DFT results

Formula  Symmetry  Case  lab value  Theory  Remark  Result
TaZr₂Ge₆  C222, no. 21  -  -  DFT-r2SCAN  -  E_form -0.42 eV atom⁻¹
Zn2InPN4  Pmn21  -  -  DFT-PBEsol  -  E_form -0.39 eV atom⁻¹
VHf₂MoC₄  Pmmm, no. 47  -  -  DFT-HSE06  -  density of states N(E) averaged over approximately E_F ± 0.2 eV 0.337 states/eV per atom
L10 PdCu  P4/mmm  -  PdCu (Pm-3m): formation enthalpy -25.3 kJ/mol, or -0.131 eV/atom  PET-OMAD-S (machine-learned potential)  -  E_form -0.11 eV atom⁻¹
MoNi₂  Cmcm, no. 63  -  -  DFT-PBEsol  -  E_form -0.10 eV atom⁻¹
ordered Cd₀.₅Zn₀.₅O  P3m1, no. 156  -  -  PET-OMAD-S (machine-learned potential)  -  lattice thermal conductivity (κ_xx + κ_yy + κ_zz)/3 at room temperature 4.297 W/(m·K); lattice thermal conductivity perpendicular to the c axis at room temperature 5.274 W/(m·K); lattice thermal conductivity κ_L along c at room temperature 2.342 W/(m·K); average κ_L at room temperature (isotopically pure) 4.409 W/(m·K)
YPd₂Sn  Fm-3m, no. 225  external pressure of 10 GPa  YPd2Sn (Fm-3m) at ambient pressure: volume 18.81 Å³/atom (diffraction)  r²SCAN+SOC  -  cell volume per atom 17.9 Å³ per atom
CsAlBiH  P3m1, no. 156  -  -  SG4  without LO-TO splitting  highest optical phonon frequency at Γ 1592 cm^-1